Simulation summary

formula & space group & case & method & remark & result & measured \\
\hline
NaCuO2 & Pnnm & temperature: 300 & Boltzmann equation in the hybrid HSE06 & - & average κ_L at 300 K (HSE06, BTE) 13.67 W/(m·K); HSE06 Boltzmann-transport lattice thermal conductivity κ_l along the poorest-conducting direction at 300 K 3.18 W/(m·K); max-to-min anisotropy ratio of the phonon thermal conductivity at 300 K from HSE06 BTE calculations 10.36; phonon ⟨Γ/ω⟩ at 300 K (HSE06, BTE) 2.68 %; wave-like tunneling fraction of κ_L at 300 K from the Boltzmann transport equation with HSE06 2.08 % & - \\
CdAlGe3Si3AsS & Cm & (001) surface plane & r2SCAN & may be polar & surface formation energy 1.06 J/m2 & - \\
RbBiSb & C2/m & (110) surface plane & r2SCAN & - & surface formation energy 0.23 J/m2 & - \\
Hg2SnSe4 & I-4 & - & r2SCAN+rVV10 & - & enthalpy of formation -0.32 eV atom⁻¹ & - \\
Y5Si2Sb2 & Cmce & - & r2SCAN, from the optical spectrum & - & Drude plasma frequency 1.95 eV & - \\
PaOs2 & C2221 & no spin & r2SCAN & - & enthalpy of formation -0.32 eV atom⁻¹ & - \\
CePtSn & F-43m & - & r2SCAN & - & enthalpy of formation -1.05 eV atom⁻¹ & - \\
SrZnO2 & Pnma & temperature: 300 & Boltzmann equation in r2SCAN & - & κ_l,avg at T = 300 K (r²SCAN) 5.17 W/(m·K); lattice thermal conductivity along the least conductive direction at 300 K (BTE, r2SCAN) 3.91 W/(m·K); ratio of maximum to minimum directional lattice thermal conductivity at 300 K from the Boltzmann transport equation with the r2SCAN functional 1.63; mean relative phonon linewidth at 300 K (r2SCAN) 2.7 %; off-diagonal fraction κ_OD/κ_L at 300 K (BTE, r2SCAN) 6.33 % & - \\
ordered Ge0.85Si0.15Se1.8S0.2 & P222 & - & HSEsol & - & V/N 43.1 A^3/atom & - \\
KTi2SbO6 & P-3 & - & Meep, on r2SCAN with the gap of HSE06 & - & wire-grid extinction ratio (ER) at λ = 193 nm 35.9 dB; transmittance of the wire-grid polariser at a wavelength of 193 nm 28 % & - \\
MoF3 & P6322 & - & r2SCAN+U & - & V/N 13.6 A^3/atom & MoF3 (Pm-3m): volume = 14.81 Å³/atom (diffraction) \\
W7GeSi4 & P4/nmm & - & r2SCAN, from the Fermi surface & - & mean plasma energy ħω_p 2.68 eV & - \\